Calculated properties

When the copper iron germanide Cu2FeGe3 (Cmmm, orthorhombic) is calculated with SOGGA, the net magnetic moment μ is 0.12 Bohr magnetons per atom. When the (10-10) surface of manganese aluminum silicide MnAl6Si2 (P-62m, hexagonal) (film thickness 5.9 Å) is calculated with BEEF-vdW, the net magnetic moment μ is 0.15 Bohr magnetons per atom. When the (010) surface of gadolinium monosilicide (GdSi) (Pnma, orthorhombic) (film thickness 3.8 Å) is calculated with DFT-r2SCAN, the net magnetic moment μ is 3.53 Bohr magnetons per atom. We ran r2SCAN+rVV10 on CaFeO3 (Pnma) and found that its net magnetic moment μ is 0.77 Bohr magnetons per atom. We ran r2SCAN+rVV10 on HfMo2Ti2S5Se5 (Cm) and found that its net magnetic moment μ is 0.23 Bohr magnetons per atom. When CrCo5 (C2/m) is calculated with DFT-PBEsol (remark: doubtful), the net magnetic moment μ is 0.66 Bohr magnetons per atom. When the (001) surface of Co-Ni compound Co5Ni2 (C2/m, monoclinic) (film thickness 5.4 Å) is calculated with DFT-r2SCAN, the net magnetic moment μ is 1.60 Bohr magnetons per atom. We ran HISS on an atomically thin sheet of CoC4N2H4Cl2 (Cmmm, orthorhombic) (3 layers thick) and found that its net magnetic moment μ is 0.23 Bohr magnetons per atom. We ran DFT-HSE06 on the zirconium titanium iron arsenide ZrTi3Fe2As3 (Amm2, orthorhombic) and found that its net magnetic moment μ is 0.58 Bohr magnetons per atom. When TiCo8 (C2/m) is calculated with mBEEF (remark: doubtful), the net magnetic moment μ is 1.36 Bohr magnetons per atom. We ran DFT-HSE06 on the rubidium lithium chromium bromide Rb2LiCrBr6 (P-3m1, trigonal) and found that its net magnetic moment μ is 0.30 Bohr magnetons per atom. When the (0001) surface of PtNi2Cu3 (R-3m) (6.3 Å film) is calculated with DFT-PBEsol (remark: doubtful), the net magnetic moment μ is 0.23 Bohr magnetons per atom. Experiment gives FeCo2Ge (Fm-3m) a saturation moment per atom of 1.427 μB (polycrystal, 1.8 K, VSM). We ran OFR2 on full-Heusler FeCo2Ge and found that its net magnetic moment μ is 1.45 Bohr magnetons per atom. When the (110) surface of rubidium uranium gold selenide RbUAuSe3 (Cmcm, orthorhombic) (film thickness 11.9 Å) is calculated with DFT-r2SCAN, the net magnetic moment μ is 0.33 Bohr magnetons per atom. We ran DFT-r2SCAN on the (110) surface of Ta2MoMn (P4/mmm) (4.4 Å film) and found that its net magnetic moment μ is 0.68 Bohr magnetons per atom. We ran vdW-DF-C09 on the Fe-Pt-Cu compound FePtCu2 (I-4m2, tetragonal) and found that its net magnetic moment μ is 0.84 Bohr magnetons per atom. When the hafnium vanadium tin sulfide HfV2SnS8 (Pm, monoclinic) is calculated with DFT-r2SCAN, the net magnetic moment μ is 0.17 Bohr magnetons per atom. We ran DFT-PBEsol on IrCoNiAl3 (Amm2) and found that its net magnetic moment μ is 0.05 Bohr magnetons per atom. We ran DFT-r2SCAN on the (101) surface of Fe-Co compound Fe3Co2 (P4/mmm, tetragonal) (film thickness 11.0 Å) and found that its net magnetic moment μ is 2.48 Bohr magnetons per atom. We ran DFT-PBEsol on the copper silver nickel oxide CuAg2Ni3O6 (C2/m, monoclinic) (remark: doubtful: it relaxed to a cell whose proportions differ from the given one's by over 8%) and found that its net magnetic moment μ is 0.21 Bohr magnetons per atom. We ran HLE16 on the (110) surface of Ag2MnCr2S6 (C2/m) (10.1 Å film) and found that its net magnetic moment μ is 0.82 Bohr magnetons per atom. When Fe2Te (P-3m1) is calculated with r2SCAN+rVV10, the net magnetic moment μ is 1.93 Bohr magnetons per atom. When the (101) surface of Co-Cu compound Co2Cu5 (I4/mmm, tetragonal) (film thickness 10.0 Å) is calculated with DFT-PBEsol, the net magnetic moment μ is 0.46 Bohr magnetons per atom. We ran DFT-HSE06 on the (010) surface of rubidium cobalt oxide RbCo3O6 (C2/m, monoclinic) (film thickness 12.6 Å) and found that its net magnetic moment μ is 0.33 Bohr magnetons per atom.